| Formula | Space group | Functional | Atomic volume [Å³/atom] | experiment |
|---|---|---|---|---|
| tetragonal magnesium fluoride | - | DFT-PBE | 11.6 | volume = 10.88 Å³/atom (diffraction) |
| CdCoC2O6 | R-3 | PET-OMat-S (machine-learned potential) | 10.8 | - |
| B20 chromium monosilicide | - | DFT (r2SCAN) | 11.8 | volume = 12.33 Å³/atom (diffraction) |
| TiVSi4 | P2/c | DFT-PBE | 13.5 | - |
| Pt2SiGe | Pmc21 | PET-OMat-S (machine-learned potential) | 16.1 | - |
| cassiterite (tin dioxide) | - | rigid-ion Morse (force field) | 12.0 | volume = 11.97 Å³/atom (diffraction) |
| ordered Sn0.375Si0.625 | I-42m | vdW-DF-cx | 20.5 | - |
| fcc Ca | Fm-3m | DFT-PBE | 42.2 | volume = 43.93 Å³/atom (298 K, diffraction) |
| Tl2TiF6 | P-3m1 | DFT-PBEsol | 15.9 | - |
| InGaAsSb | P3m1 | PET-OMat-S (machine-learned potential) | 30.2 | - |
| ordered Ta0.5Nb0.5C | P4/mmm | PET-OMat-S (machine-learned potential) | 11.3 | - |
| CaSrF4 | R-3m | PET-OMAD-S (machine-learned potential) | 14.6 | - |
| ordered Al0.5Ga0.5As | P4/mmm | DFT-PBEsol | 18.4 | - |
| A-gadolinium oxide | - | DFT-PBEsol | 13.9 | Gd2O3 (Ia-3): volume = 15.70 Å³/atom (diffraction) |
| willemite-II silicon nitride | - | DFT-PBE | 9.8 | Si3N4 (P63/m): volume = 10.39 Å³/atom (150 K, diffraction) |
| Mg3S2Se | P31m | DFT-PBEsol | 23.7 | - |
| In4SbAsP2 | P-42m | PBE+D3(BJ) | 28.8 | - |
| Mo4FeCoB4 | P4/m | SevenNet-l3i5 (machine-learned potential) | 10.5 | - |
| S | Pm-3m | LAK | 17.6 | S (Fddd): volume = 25.76 Å³/atom (298 K, diffraction) |
| Au6CdZrSe3S3 | R3 | DFT-PBEsol | 23.0 | - |
| SnSi2Ge3N8 | Pm | DFT-PBEsol | 12.4 | - |
| CuPt-ordered In0.5Ga0.5Sb | - | MACE-MPA-0 (machine-learned potential) | 33.0 | - |
| TaNb2Si9C12 | P31m | GFN1-xTB (tight binding) | 11.9 | - |
| Al3InSb3As | R3m | DFT-PBEsol | 28.8 | - |